Calculated properties

hybrid DFT (HSE06) gives the (001) tetragonal K$_{2}$TlVSe$_{4}$ surface in I-42m (t$_{film}$ = 19.1 Å) an EA of 4.01 eV. rev-vdW-DF2 predicts that a freestanding sheet of monoclinic InGa$_{3}$Se$_{3}$S in Pm (2 ML) (remark: doubtful) has a m$_{h}$* (harmonic average over directions) of 2.225 m_e. MACE-MPA-0 (machine-learned potential) gives orthorhombic Al$_{2}$GeO$_{5}$ in Cmcm a formation enthalpy of -2.64 eV per atom. DFT-PBEsol gives orthorhombic Pb$_{6}$S$_{5}$Se in Pmmm a calculated energy separation between the highest filled and lowest empty states of 0.152 eV. rev-vdW-DF2 predicts that tetragonal Cs$_{2}$TcBr$_{4}$I$_{2}$ in I4/mmm (remark: doubtful: it includes the strain energy of another functional's geometry) has a formation enthalpy of -1.19 eV per atom. vdW-DF3-opt2 gives the (010) orthorhombic Sc$_{2}$TiRu$_{3}$Si$_{3}$ surface in Amm2 (t$_{film}$ = 11.6 Å) a density of electronic states g(E) within roughly 0.2 eV on either side of the Fermi level of 0.644 states/eV per atom. SevenNet-0 (machine-learned potential) gives tetragonal Ba$_{4}$Li$_{3}$AgCu$_{4}$As$_{8}$ in I-42m a polycrystalline transverse sound velocity of 1.944 km s⁻¹ and a Debye temperature from elastic constants of 233.8 K. hybrid DFT (HSE06) gives a neutral germanium monovacancy in tetragonal HfCoGe in P4/nmm (24-site supercell) a density of electronic states g(E) within roughly 0.4 eV on either side of the Fermi level of 0.410 states/eV per atom. DFT (r2SCAN) predicts that a neutral silver-on-cobalt antisite in tetragonal Co$_{2}$AgZn$_{9}$ in P4/mmm (48-site supercell) has a density of electronic states g(E) within roughly 0.4 eV on either side of the Fermi level of 0.393 states/eV per atom. BLYP gives a slab model of the (0001) surface of Cr$_{3}$N$_{2}$ (around 7 angstroms thick, outermost nitrogen swapped out for carbon) a workfunction of 5.65 eV. PET-OMat-S (machine-learned potential) predicts that a vanadium-for-tantalum substitution (site 1 of 4) in tetragonal Ta$_{5}$Mo$_{3}$ in I4mm (1 in every 20 substituted) has a substitutional energy of 0.27 eV. HSE12 gives the (110) tetragonal LaY$_{5}$Al$_{4}$ surface in P4/mmm (t$_{film}$ = 10.0 Å) (remark: doubtful) a density of electronic states g(E) within roughly 0.2 eV on either side of the Fermi level of 0.495 states/eV per atom. hybrid DFT (HSE06) gives a ruthenium-for-titanium substitution in h-TiAl$_{2}$ (1 in every 12 substituted) a substitutional energy of 0.18 eV. hybrid DFT (HSE06) predicts that the (110) cubic TiPdCuIn surface in F-43m (t$_{film}$ = 8.9 Å) (remark: doubtful: it includes the strain energy of another functional's geometry) has a surface energy per unit area of 1.60 J/m2. MACE-MPA-0 (machine-learned potential) gives monoclinic Sc$_{2}$CrC$_{2}$ in C2/m a softest optical mode frequency at q = 0 (negative if unstable) of 116.3 cm^-1. rSCAN gives the (100) orthorhombic CdHg$_{2}$STe$_{2}$ surface in Imm2 (t$_{film}$ = 11.2 Å) a calculated E$_{gap}$ of 0.69 eV. DFT-PBEsol predicts that monoclinic FeNi$_{4}$Al in C2/m has an incompressibility of 200 GPa. MACE-MPA-0 (machine-learned potential) predicts that monoclinic BaCdCu$_{4}$O$_{6}$ in C2/m has a formation enthalpy of -1.04 eV per atom. Stillinger-Weber (force field) gives monoclinic CdZn$_{4}$S$_{4}$Te in C2 a cell volume per atom of 22.4 Å3/atom. As measured, ZnS (phase not stated) has an ionisation energy of 7.5 eV (photothreshold). DFT (LDA) predicts that the (11-20) 15R-ZnS surface in R3m (t$_{film}$ = 5.7 Å) has an ionization potential (IP) of 6.21 eV. hybrid DFT (HSE06) predicts that a titanium-for-niobium substitution (next to 8 Nb) in cubic Nb$_{3}$Ru in Fm-3m (1 in every 24 substituted) has a substitutional energy of 0.26 eV. DFT-PBEsol gives the (100) monoclinic Al$_{6}$P$_{5}$Sb surface in C2 (t$_{film}$ = 5.9 Å) a workfunction of 5.27 eV. hybrid DFT (HSE06) gives the neutral hydrogen interstitial in trigonal Sr$_{3}$Si$_{5}$ in P31m (relative to the pure elements, supercell of 24 atoms) (remark: doubtful: it includes the strain energy of another functional's geometry) an energy of formation of 0.12 eV. DFT-PBEsol gives an iridium-for-platinum substitution in tetragonal Fe$_{2}$Pt$_{2}$Ni$_{3}$ in I4/mmm (1 in every 10 substituted) a density of electronic states g(E) within roughly 0.4 eV on either side of the Fermi level of 1.306 states/eV per atom, a spin polarization near the Fermi level of -38.76 %, a total spin magnetic moment of the cell of 38.7 μB and a largest local magnetic moment (spin contribution) of 2.755 μB. DFT (LDA) gives the (110) surface of Ti4NiZn in P4/mmm (4.2 Å film) (remark: doubtful: it includes the strain energy of another functional's geometry) a surface energy per unit area of 2.32 J/m2. DFT (LDA) predicts that a bromine-for-sulfur substitution (site 1 of 4) in monoclinic Ga$_{8}$TeSe$_{3}$S$_{4}$ in Pm (1 in every 8 substituted) (remark: doubtful: it includes the strain energy of another functional's geometry) has a substitutional energy of 0.91 eV. DFT (r2SCAN) predicts that BaSr2FeSn2O9 in P-3m1 has a density of electronic states g(E) within roughly 0.4 eV on either side of the Fermi level of 0.091 states/eV per atom, a spin polarization near the Fermi level of 98.04 % and a largest local magnetic moment (spin contribution) of 3.436 μB. Measurements on LaTe (Fm-3m) find a volume of 32.91 Å³/atom (diffraction). rev-vdW-DF2 gives rocksalt LaTe in Fm-3m a cell volume per atom of 34.1 Å3/atom. DD-RSH-CAM gives a neutral mercury monovacancy in orthorhombic Na$_{2}$HgBr$_{4}$ in Cmmm (28-site supercell) a calculated widest band gap in the vicinity of the Fermi level of 2.792 eV, a total spin magnetic moment of the cell of 2 μB and a largest local magnetic moment (spin contribution) of 0.245 μB. r2SCAN+D3(BJ)-ATM predicts that trigonal Sc$_{3}$PdGa$_{5}$ in P31m has a density of electronic states g(E) within roughly 0.4 eV on either side of the Fermi level of 0.260 states/eV per atom. r2SCAN+D3(BJ)-ATM gives a chlorine-for-carbon substitution (site 2 of 3) in orthorhombic Nb$_{8}$C$_{3}$N$_{5}$ in Amm2 (1 in every 6 substituted) a substitutional energy of 0.62 eV. mBEEF predicts that orthorhombic Ta$_{3}$Ti$_{3}$WCo$_{5}$ in Imm2 has a magnetic moment per atom of 0.52 Bohr magnetons per atom.